Computed values

When orthorhombic BiCu2Hg (space group Pmmn) is calculated with PET-OMat-S (machine-learned potential) (remark: without LO-TO splitting), the top zone-centre optical mode is 203 1/cm.
We ran PBEsol on trigonal HfOTi (space group P3m1) (remark: without LO-TO splitting) and found that its top zone-centre optical mode is 454 1/cm.
We ran MACE-MPA-0+D3(BJ) (machine-learned potential) on PbBi2SnO6 (space group R3) (remark: without LO-TO splitting) and found that its top zone-centre optical mode is 519 1/cm.
We ran r2SCAN on BN (space group F-43m) (-1% uniaxial strain along [001]) (remark: without LO-TO splitting) and found that its top zone-centre optical mode is 1057 1/cm. In experiments on unstrained BN (zinc blende, F-43m), the highest zone-centre phonon is 1055 cm⁻¹ (UV Raman).
When tetragonal Ti4W (space group I4/m) is calculated with PBEsol (remark: without LO-TO splitting), the top zone-centre optical mode is 261 1/cm.
When tetragonal AlAs4BGaIn (space group I-4) (fixed InGaAlBP4 cell) is calculated with r2SCAN (remark: without LO-TO splitting), the top zone-centre optical mode is 641 1/cm.
We ran r2SCAN on Sc2InAlN4 (space group R-3m) (remark: without LO-TO splitting) and found that its top zone-centre optical mode is 693 1/cm.
We ran r2SCAN+D3(BJ) on rhombohedral S2V (space group R3m) (-2.4% strain applied along the [1-100] axis) (remark: without LO-TO splitting) and found that its top zone-centre optical mode is 449 1/cm. Measurements on unstrained S2V (P-3m1) find a highest zone-centre phonon of 390 cm⁻¹ (powder, 5 K, far-infrared absorption in a CsI pellet).
When rhombohedral La2RuZn3 (space group R-3m) is calculated with PBEsol (remark: without LO-TO splitting), the top zone-centre optical mode is 202 1/cm.
We ran PET-OMat-S (machine-learned potential) on rhombohedral CoIn2NiSb2 (space group R3m) (-1% biaxial strain parallel to (10-10)) (remark: without LO-TO splitting) and found that its top zone-centre optical mode is 195 1/cm.
We ran rev-vdW-DF2 on hexagonal C2GeSi (space group P-6m2) (P = 4.5 GPa) (remark: without LO-TO splitting) and found that its top zone-centre optical mode is 940 1/cm.
We ran PBEsol on tetragonal RuTi2Zn (space group P4/mmm) (uniaxially strained by +2% along [001], zero transverse strain) (remark: without LO-TO splitting) and found that its top zone-centre optical mode is 298 1/cm.
We ran PBEsol on orthorhombic B4HfMo (space group Immm) (remark: without LO-TO splitting) and found that its top zone-centre optical mode is 872 1/cm.
We ran LDA on trigonal H6K2Sn (space group P-3m1) (remark: without LO-TO splitting) and found that its top zone-centre optical mode is 1569 1/cm.
When orthorhombic CN3NbW3 (space group Pmm2) is calculated with PBEsol (remark: without LO-TO splitting), the top zone-centre optical mode is 673 1/cm.
We ran r2SCAN+rVV10 on 2H-WS2 (space group P63/mmc) (remark: without LO-TO splitting) and found that its top zone-centre optical mode is 442 1/cm. Measurements on it find a highest zone-centre phonon of 438 cm⁻¹ (at 300 K, by infrared reflectance, on a pressed pellet).
When tetragonal Ti4V (space group I4/m) is calculated with r2SCAN (remark: without LO-TO splitting), the top zone-centre optical mode is 222 1/cm.
We ran MACE-MPA-0 (machine-learned potential) on L10 CoPt (space group P4/mmm) (uniaxially strained by +2.4% along [110], zero transverse strain) (remark: without LO-TO splitting) and found that its top zone-centre optical mode is 175 1/cm.
When tetragonal Bi2O2Se (space group I4/mmm) ((100) plane strained biaxially by +3%, remaining dimensions unchanged) is calculated with PBEsol (remark: without LO-TO splitting), the top zone-centre optical mode is 404 1/cm.
When tetragonal Cu2LaLuO2S2 (space group P4mm) is calculated with r2SCAN (remark: without LO-TO splitting), the top zone-centre optical mode is 516 1/cm.
We ran HSE06 on tetragonal Al3Mo4Ti (space group I4/mmm) (fixed TiCu4Al3 cell) (remark: doubtful: it relaxed to a cell whose proportions differ from the given one's by over 8%; without LO-TO splitting) and found that its top zone-centre optical mode is 398 1/cm.
When trigonal Al2CuPt3 (space group P3m1) (+3.6% biaxial strain parallel to (0001)) is calculated with PET-MAD-S 1.6 (machine-learned potential) (remark: without LO-TO splitting), the top zone-centre optical mode is 395 1/cm.
When hexagonal GeKSb (space group P63mc) is calculated with PBEsol (remark: without LO-TO splitting), the top zone-centre optical mode is 219 1/cm.
We ran PET-OMat-S (machine-learned potential) on hexagonal Cl3CoTl (space group P63/mmc) (-1.6% biaxial strain parallel to (10-10)) (remark: without LO-TO splitting) and found that its top zone-centre optical mode is 257 1/cm.
We ran HSE06 on monoclinic AsCd2Ge2P3 (space group C2) (remark: without LO-TO splitting) and found that its top zone-centre optical mode is 385 1/cm.
When tetragonal Al3Cu2Ni (space group P4/mmm) is calculated with HSE12s (remark: without LO-TO splitting), the top zone-centre optical mode is 361 1/cm.
We ran PET-MAD-S 1.6 (machine-learned potential) on MgAu2ZnIn (space group P3m1) (remark: without LO-TO splitting) and found that its top zone-centre optical mode is 264 1/cm.
We ran LDA on cubic InRh2Ti (space group Fm-3m) (fixed MgRh2In cell) (remark: without LO-TO splitting) and found that its top zone-centre optical mode is 206 1/cm.
We ran PET-MAD-S 1.6 (machine-learned potential) on hexagonal AgCu6Si (space group P-6m2) (remark: without LO-TO splitting) and found that its top zone-centre optical mode is 253 1/cm.
When cubic IrMgRuTi (space group F-43m) ((111) plane strained biaxially by +2%, remaining dimensions unchanged) is calculated with PBEsol (remark: without LO-TO splitting), the top zone-centre optical mode is 338 1/cm.
When Al2BPAs2 (space group P3m1) (at 3 GPa) is calculated with PBEsol (remark: without LO-TO splitting), the top zone-centre optical mode is 658 1/cm.
When AgGaTe2 (space group R3m) (on the lattice of AgInTe2) is calculated with HSE06 (remark: without LO-TO splitting), the top zone-centre optical mode is 218 1/cm.